First-principles data

According to PET-OMAD-S (machine-learned potential), tellurium (Te) [P3_121] (under 4 GPa pressure) (remark: doubtful) has a volume of 29 Å³/atom. In the lab, Te (P3121) at ambient pressure shows a volume of 33.94 Å³/atom (diffraction).
At the PET-OMAD-S (machine-learned potential) level, the indium vanadium nitride In3V3N8 [Pm] shows a lowest optical phonon at the zone centre (negative if imaginary) of 34.47 cm⁻¹.
At the vdW-DF-cx level, ordered CuS0.625Se0.375 [P3m1] shows a density of states within about 0.4 eV of the Fermi level of 0.761 states/eV per atom.
According to revTPSS, ordered Ga0.75Al0.25N [P3m1] has a calculated smallest direct gap of 2.015 eV. Measurements on Ga0.75Al0.25N (alloy, P63mc) find a band gap of 3.95 eV (film, 106 nm, 300 K, spectroscopic ellipsometry).
At the GW (G0W0@PBE) level, LiNbO3-type ZnGeO3 [R3c] shows a calculated band gap of 3.5 eV.
According to PBE+D3, the silver copper sulfide AgCuS2 [P2_1/c] (+2.4% equibiaxial strain in (001), other strain components zero) has a calculated band gap of 0.0 eV.
At the DFT-PBEsol level, the magnesium zinc tin oxide MgZnSn2O6 [R3] shows a mean electron mass of 0.24 m_e.
According to GFN1-xTB (tight binding), ordered AlP0.5As0.5 [R3m] (remark: without LO-TO splitting) has a top optical phonon of 393 cm-1.
At the DFT-PBE level, ordered Ga0.5Al0.5N [Cm] shows a mean electron mass of 0.23 m_e.
At the SCAN level, the cerium bismuth oxide Ce2BiO2 [I4/mmm] ((100)-plane biaxial strain: +3%) shows a net moment of 0.3 μB/atom.
According to DFT-PBE, SnGe3 [P-4m2] (-1% biaxial strain in the (100) plane) (remark: without LO-TO splitting) has a top optical phonon of 247 cm-1.
At the MACE-MPA-0 (machine-learned potential) level, intermetallic Ag9CuIn2Sn4 [Cm] shows an energy of formation of 0.0 eV/atom.